According to OFR2, Mg3TaAu4 (P4/mmm) (in the unit cell of Mg3HfAu4) has a computed E_gap of 0.00 eV.
According to PBEsol, Ru3Pt2Ni (P3m1) has a computed E_gap of 0.00 eV.
According to evGW0@r2SCAN, Ga2AlN3 (P3m1) ((0001) plane strained biaxially by +1%) has a computed E_gap of 4.13 eV. Experimentally, Ga2AlN3 (alloy, P63mc) has a band gap of 4.09 eV (film, photoluminescence peak).
At the mBEEF level, Nb4MoSi3 (I4/mcm) shows a computed E_gap of 0.00 eV.
At the HISS level, Hf6SnBi2 (P-62m) (-1.5% uniaxial strain along [0001]) shows a computed E_gap of 0.00 eV.
According to PBEsol, Au2HgSnSSe3 (Cm) has a computed E_gap of 0.00 eV.
According to HSE06, Ti3MoSi4 (Pmmm) ((001) plane strained biaxially by -3%) has a computed E_gap of 0.00 eV.
At the PBEsol level, BaMgAg2As2O8 (P-3) shows a computed E_gap of 1.58 eV.
According to HSE06, Lu3PBi2 (P-3m1) (-1.5% biaxial strain in the (0001) plane) has a computed E_gap of 0.00 eV.
According to r²SCAN, HfMnC (P-62m) has a computed E_gap of 0.00 eV.
At the HSE06 level, TiTa2Mo (F-43m) shows a computed E_gap of 0.00 eV.
At the r²SCAN level, LaTaN2O (Fmmm) ((001) plane strained biaxially by +0.75%) shows a computed E_gap of 0.96 eV. Experiment gives unstrained LaTaN2O (phase not stated) an optical gap of 2.0 eV (powder, diffuse reflectance onset).
According to HSE06, RhSeBr (P3m1) (in the unit cell of RhTeBr) has a computed E_gap of 1.81 eV.
At the HSE06 level, Au3TeO3F3 (R3) shows a computed E_gap of 0.00 eV.
According to N12-SX, SnPSe (Pnna) ((001) plane strained biaxially by -3%) has a computed E_gap of 2.22 eV.
At the r²SCAN level, LiGa2PSe2 (I-4m2) shows a computed E_gap of 1.82 eV.
At the r2SCAN+rVV10 level, Ge3Si (Pmma) shows a computed E_gap of 0.52 eV.
At the r2SCAN+rVV10 level, WNb3S7Te (Pm) (under biaxial strain of +2.4% in the (001) plane, other dimensions fixed) shows a computed E_gap of 0.00 eV.
According to PBEsol, PbMg2ZnTe4 (Pmm2) has a computed E_gap of 0.94 eV.
According to SOGGA, Li2Al2SiS6 (Cc) (in the unit cell of Li2Ga2SiS6) has a computed E_gap of 2.86 eV.
At the LDA level, MnNiGe4 (P4/mmm) shows a computed E_gap of 0.00 eV.
According to HSE06+D3(BJ), C14H12Ag2F6N4S4 (P-1) (remark: doubtful: the cell isn't fully relaxed) has a computed E_gap of 2.62 eV.
According to r²SCAN, CrMnPt4Al2 (P4/mmm) (in the unit cell of CrMnRh4Al2) has a computed E_gap of 0.00 eV.
According to r2SCAN+D3(BJ), Ga2AlN2Sb (P63mc) (at 1.5 GPa) has a computed E_gap of 0.00 eV.
At the HSE06 level, NaCrHfTe4 (Cm) shows a computed E_gap of 0.51 eV.
At the PBEsol level, plutonium(III) oxysulfide (Pu2O2S) (P-3m1) (+0.8% [0001] uniaxial strain) (remark: doubtful) shows a computed E_gap of 0.00 eV.
At the HSE12s level, arsenopyrite-type iridium pernitride (under uniaxial strain of +1% in the [010] direction, other dimensions fixed) shows a computed E_gap of 1.05 eV.
At the TASK level, Cu3AgZn2Si2Te8 (C2) (+1% biaxial strain in the (010) plane) shows a computed E_gap of 0.90 eV.
At the r²SCAN level, ordered In0.8Ga0.2Sb0.4As0.6 (Cm) (under biaxial strain of +1% in the (100) plane, other dimensions fixed) shows a computed E_gap of 0.00 eV.
At the SG4 level, ScICl (P1) ((001) plane strained biaxially by -1.5%) shows a computed E_gap of 0.00 eV.
According to DD-r2SCANH, BaP2O4H4 (Ccce) (+1% [001] uniaxial strain) has a computed E_gap of 8.30 eV.
At the r2SCAN+rVV10 level, β-gallium(II) sulfide (+4.5% shear, axes [11-20] and [1-100]) shows a computed E_gap of 1.83 eV. When unstrained GaS (P63/mmc) is measured, the band gap is 2.5 eV.